First-principles data

HISS+SOC gives C15 NbCr2 in Fd-3m (uniaxial strain ε = +1.6% along [001]) a volume of 13 Å³/atom. Measurements on unstrained NbCr2 (Fd-3m) find a volume of 14.13 Å³/atom (diffraction).
PBEsol predicts that chalcopyrite copper indium sulfide in I-42d ((100)-plane biaxial strain: -3%) has a volume of 20 Å³/atom. Experiment gives unstrained CuInS2 (I-42d) a volume of 21.20 Å³/atom (diffraction).
PBEsol+D3 predicts that Ga2SiSe in I-42d ((100)-plane biaxial strain: +1%) has a volume of 23 Å³/atom.
r2SCAN predicts that PbNbO3 in Pm-3m has a volume of 13 Å³/atom.
r2SCAN+SOC gives Ta2PtAl3 in R-3m a volume of 15 Å³/atom.
HSE06 gives Zn2STe in P3m1 (+2% uniaxial strain along [11-20]) a volume of 25 Å³/atom.
EAM (force field) gives Ag4CuAl5 in P-6m2 (remark: doubtful: it relaxed to a cell whose proportions differ from the given one's by over 8%) a volume of 16 Å³/atom.
r2SCAN gives copper germanium selenide in Cmc2_1 a volume of 22 Å³/atom. When Cu2GeSe3 (Cc) is measured, the volume is 21.48 Å³/atom (293 K, diffraction).